First-principles data

B₃PAsSb (P3m1), 8 GPa by GW (G₀W₀@PBEsol) => theoretical energy band gap 0.95 eV
L12 Cu₃Pt by HSEsol => V/N 12.4 Å³ per atom
CaZnGa3 (I-4m2) by hybrid DFT (HSE06) => minimum optical phonon frequency ω_min at the Γ point (imaginary modes negative) 67.60 cm^-1
Ta₄Ni₂S₁₁O (Cm) by DFT (r2SCAN) => density of electronic states g(E) within roughly 0.4 eV on either side of the Fermi level 0.409 states/eV per atom, Γ-point frequency of the computational cell's topmost phonon branch 695.5 cm^-1
TlHCl₂ (R-3m) by DFT (r2SCAN) => cell parameter a 5.011 Å, c 18.12 Å, crystal density 3.493 g/cm3, average nearest-neighbour interatomic distance 1.976 Å
ordered TiPtGe₀.₅Si₀.₅ (P-4m2), (001)-plane biaxial strain: -1.2% by DFT (PBEsol) => V/N 16.7 Å³ per atom
Sn4TeSeS6 (R3m) by hybrid DFT (HSE06) => theoretical energy band gap 1.06 eV
CdZn2HgSeTe3 (Cm) by PET-OMAD-S+D3(BJ) (machine-learned potential) => minimum optical phonon frequency ω_min at the Γ point (imaginary modes negative) 17.15 cm^-1
ordered Na₂AuP₀.₅Sb₀.₅ (Amm2) by PET-OMat-S (machine-learned potential) => V/N 24.4 Å³ per atom
orthorhombic MgSiN2 (Pna21), -0.8% biaxial strain in the (001) plane by DFT (r2SCAN) => static dielectric constant ε0 8.2; vs experiment: unstrained MgSiN2 (Pna21): static permittivity = 9.5 (powder)
CuAgF₆ (R-3) by DFT (PBEsol) => bulk modulus K 25 GPa
Mo₄TiNb (Cmmm) by hybrid DFT (HSE06) (remark: without LO-TO splitting) => highest optical phonon frequency at Γ 284 cm^-1
BeLiAs (P4/nmm), (100)-plane biaxial strain: +1.5% by DFT (PBEsol) => minimum optical phonon frequency ω_min at the Γ point (imaginary modes negative) 112.3 cm^-1, average lattice thermal conductivity at 300 K 7.501 W m⁻¹ K⁻¹, κL perpendicular to c at 300 K 9.587 W m⁻¹ K⁻¹, κL along the c axis at 300 K 3.329 W m⁻¹ K⁻¹, orientation-averaged phonon thermal conductivity at 300 K for isotopically pure material 7.516 W m⁻¹ K⁻¹
OsFeMn₂Si₈ (I4/mmm) by PET-OMat-S (machine-learned potential) => E_f -0.30 eV/atom
TiCu₂STe₂ (C2/m) by MS-B86bl (remark: doubtful: it includes the strain energy of another functional's geometry) => E_f -0.53 eV/atom
PtCo₅ (Cmmm) by DFT (r2SCAN) => bulk modulus K 209 GPa
Cd2HgMgS4 (Pmm2) by MACE-MPA-0 (machine-learned potential) => V/N 25.7 Å³ per atom
AlCuPtRu (F-43m) by HISS => density of electronic states g(E) within roughly 0.2 eV on either side of the Fermi level 0.448 states/eV per atom, mean magnitude of the group velocity on the Fermi surface 7.699 10⁵ m/s, arithmetic mean of the Voigt and Reuss shear moduli 111.5 GPa, E_Hill 287.1 GPa, elastic tensor component C11 333.8 GPa, elastic tensor component C12 170.9 GPa
zirconium disulphide (P6₃mc) by r2SCAN+D3(BJ) => V/N 23.0 Å³ per atom
Sb₄Se₃ (R-3m), ε_[1-100] = +1%, uniaxial by optPBE-vdW => minimum optical phonon frequency ω_min at the Γ point (imaginary modes negative) 25.93 cm^-1
Bi₃AgO₆ (P2/m) by DFT (PBEsol) => transverse sound velocity vt of the polycrystalline aggregate 1.849 km s⁻¹, Debye temperature ΘD from the average sound velocity 250.4 K
CuHg2GaTe4 (I-4) by r2SCAN+D3(BJ)-ATM => V/N 30.7 Å³ per atom
Heusler AlNi₂Ta, constrained to the HfNi₂Al lattice by optB88-vdW => net magnetic moment μ 0.00 μB per atom
SrInClBr2 (P21/m), +2.4% biaxial strain in the (001) plane by DFT (r2SCAN) => longest Sr bond length in the first coordination shell 3.208 Å, perpendicular strain ε⊥ along the (001) normal -2.573 %
AlPN₂ (P-4m2) by DFT (PBEsol) => V/N 10.6 Å³ per atom
rocksalt scandium monosulphide (Fm-3m) by DFT (LDA) => V/N 16.6 Å³ per atom; vs experiment: volume = 17.23 Å³/atom (diffraction)
half-Heusler TiNiSn (F-43m) by DFT (PBEsol) => bulk modulus K 138 GPa; vs experiment: bulk modulus = 124.9 GPa
Ag₃SiF₇ (Cm), (100)-plane biaxial strain: +4.5% by hybrid DFT (HSE06) => theoretical Eg^dir 3.405 eV
ordered Ti₀.₂₅Zr₀.₇₅S₀.₂₅Se₁.₇₅ (P3m1), (0001)-plane biaxial strain: -0.5% by r2SCAN+D3(BJ) => V/N 24.1 Å³ per atom
Au₃Pt₂ (R-3m), (0001)-plane biaxial strain: +2% by DFT (r2SCAN) => density of electronic states g(E) within roughly 0.2 eV on either side of the Fermi level 0.456 states/eV per atom, mean in-plane normal stress in the tension-positive convention 4.212 GPa
zincblende cadmium(II) selenide (F-43m) by HSE06@PBE => theoretical energy band gap 1.40 eV; vs experiment: band gap = 1.7 eV (sphalerite, 300 K, direct)
TiNbO4 (I-4m2), +2% uniaxial strain along [001], other dimensions held by SevenNet-0 (machine-learned potential) => strain energy per atom 2.170 meV atom⁻¹, longitudinal stress in uniaxial tension (+) or compression (−) 2.772 GPa